{"formula": "AgCu3In", "sg": "P-1", "case": "(001) surface, 12.1 Å film", "xc": "HSE06", "remark": "doubtful: it includes the strain energy of another functional's geometry", "surface energy [J/m²]": 0.97}
{"formula": "Ca4ClIN2", "sg": "R-3m", "xc": "LDA", "calculated band gap [eV]": 2.21}
{"formula": "IrCu2Al3", "sg": "P4/mmm", "xc": "HSEsol", "density of states within about 0.4 eV of the Fermi level [states/eV per atom]": 0.259}
{"formula": "Cr2Rh3Zn", "sg": "P4/mmm", "case": "(101) surface plane, 11.3 Å thick film", "xc": "r2SCAN", "remark": "doubtful", "work function [eV]": 4.07}
{"formula": "Nb2Co", "case": "(101) film, about 10 Å thick", "xc": "OFR2", "density of states within about 0.2 eV of the Fermi level [states/eV per atom]": 1.134}
{"formula": "O4Sn2Ti", "sg": "P4_2/mbc", "case": "iridium substituting for tin, substituted fraction x = 1/8", "xc": "r2SCAN+D3(BJ)", "net spin moment of the cell [μB]": 1, "largest spin moment on one atom [μB]": 0.544}
{"formula": "NScTi", "sg": "Pnma", "case": "(100) surface plane, 10.6 Å thick film", "xc": "vdW-DF-cx", "remark": "doubtful: the cells may differ in a second way, such as a distortion that only some of them made, so their differences needn't come from the stated change", "density of states within about 0.2 eV of the Fermi level [states/eV per atom]": 0.848}
{"formula": "Fe2Co3Si3", "sg": "Amm2", "xc": "LDA", "formation energy [eV per atom]": -0.57}
{"formula": "ordered Si0.5Sn0.5", "sg": "C2", "case": "(100) surface plane, d_slab = 13.2 Å, hydrogen termination", "xc": "PBEsol", "calculated band gap [eV]": 1.04}
{"formula": "AgAl3", "sg": "P4/nmm", "case": "(100) surface, 12.9 Å film", "xc": "r2SCAN", "work function [eV]": 4.15}
{"formula": "GeSb2Te4", "sg": "R3m", "case": "titanium substituting for germanium, substituted fraction x = 1/7", "xc": "r2SCAN", "net spin moment of the cell [μB]": 2, "largest spin moment on one atom [μB]": 1.444}
{"formula": "Pb3Sn3SeTe5", "sg": "P2/m", "case": "(110) surface, 11.6 Å film", "xc": "PBEsol", "ionization energy [eV]": 4.36}
{"formula": "BeCl3Rb", "sg": "C2/m", "case": "potassium substituting for rubidium, substituted fraction x = 1/6", "xc": "r2SCAN", "calculated widest gap near the Fermi level [eV]": 6.439, "calculated gap between filled and empty levels [eV]": 6.439}
{"formula": "Al2CuO4", "sg": "Fddd", "case": "germanium substituting for copper, substituted fraction x = 1/4", "xc": "PBEsol", "substitution energy [eV]": -2.66}
{"formula": "Nb4GaTe6Se2", "sg": "Imm2", "case": "neutral Se vacancy, 26-atom cell", "xc": "r2SCAN", "mean outward shift of the defect site's first shell of neighbours [Å]": -0.228, "largest shift of a host atom [Å]": 0.265}
{"formula": "inverse Heusler CoMn2Sb", "case": "(110) surface plane, 6.3 Å thick film", "xc": "PBEsol+DMFT", "calculated band gap [eV]": 0.00}
{"formula": "HgS", "sg": "Pmmn", "experiment": "HgS (cinnabar, P3121): formation enthalpy = -13.9 kcal/mol (298 K)", "xc": "HSE06", "formation energy [eV per atom]": -0.15}
{"formula": "ordered Mg0.5Zn0.5Zr2", "sg": "P4/mmm", "case": "(110) surface plane, 8.9 Å thick film", "xc": "HSE06", "calculated band gap [eV]": 0.00}
{"formula": "Al5Ga4Zn", "sg": "P2/m", "xc": "PBEsol", "shortest distance between two atoms [Å]": 2.761}
{"formula": "PtSc6Te2", "sg": "P-62m", "case": "(10-10) surface plane, 20.1 Å thick film", "xc": "r2SCAN", "density of states within about 0.2 eV of the Fermi level [states/eV per atom]": 1.065}
{"formula": "ordered PdSe1.5S0.5", "sg": "P-3m1", "xc": "HSE03", "remark": "doubtful: it includes the strain energy of another functional's geometry", "energy of mixing from PdSe2 and PdS2 in the P-3m1 structure [meV/atom]": 2.273}
{"formula": "Mo3Ta", "sg": "P4/nmm", "case": "(101) surface plane, 9.2 Å thick film", "xc": "PBEsol", "work function [eV]": 3.91}
{"formula": "KInCl3", "sg": "R-3", "case": "Pb substituting for In (site 2 of 2), 25% Pb", "xc": "SOGGA", "remark": "doubtful: the moment doesn't fit the electron count, so bands are partly filled on this k-mesh", "net spin moment of the cell [μB]": 0.557, "largest spin moment on one atom [μB]": 0.171}
{"formula": "Mg2HgZn2Te5", "sg": "Imm2", "case": "neutral Hg interstitial, 30-atom cell, from the pure elements", "xc": "PBEsol", "formation energy [eV]": 1.13}
{"formula": "CoIrSi", "sg": "P4/nmm", "case": "iron substituting for iridium, substituted fraction x = 1/8", "xc": "HLE17", "spin polarisation near the Fermi level [%]": -50.80, "largest spin moment on one atom [μB]": 2.732}
{"formula": "CaPd6Ta", "sg": "P4/mmm", "case": "neutral interstitial hydrogen atom, 32-atom host supercell", "xc": "r2SCAN+SOC", "remark": "doubtful", "density of states within about 0.4 eV of the Fermi level [states/eV per atom]": 0.194}
{"formula": "La2CuZn4Ga3", "sg": "P-4m2", "case": "neutral Ga vacancy (4-fold site), 30-atom cell", "xc": "r2SCAN", "density of states within about 0.4 eV of the Fermi level [states/eV per atom]": 0.478}
{"formula": "BeZn7Te8", "sg": "Amm2", "case": "Cd substituting for Zn (site 2 of 4), 1 in 14", "xc": "AM05", "remark": "doubtful: it includes the strain energy of another functional's geometry", "substitution energy [eV]": 0.05}
{"formula": "Pt2Pd8Bi", "sg": "C2/m", "case": "(100) surface, 20.7 Å film", "xc": "PBEsol", "work function [eV]": 5.22}
{"formula": "CuGaO3SSr2", "sg": "P4/nmm", "experiment": "band gap = 2.43 eV (powder, diffuse reflectance)", "xc": "r2SCAN+rVV10", "calculated widest gap near the Fermi level [eV]": 1.288, "calculated gap between filled and empty levels [eV]": 1.288}
{"formula": "Ag2Nb2S5Se", "sg": "Cm", "xc": "r2SCAN", "density [g/cm³]": 5.611, "mean distance to the nearest neighbour [Å]": 2.509, "lattice constant a [Å]": 14.08, "lattice constant b [Å]": 3.417, "lattice constant c [Å]": 7.881, "β of the conventional cell [°]": 90.32}
{"formula": "CaNbPd6", "sg": "P4/mmm", "case": "lanthanum substituting for calcium, substituted fraction x = 1/4", "xc": "LDA", "remark": "doubtful: it includes the strain energy of another functional's geometry", "substitution energy [eV]": -0.85}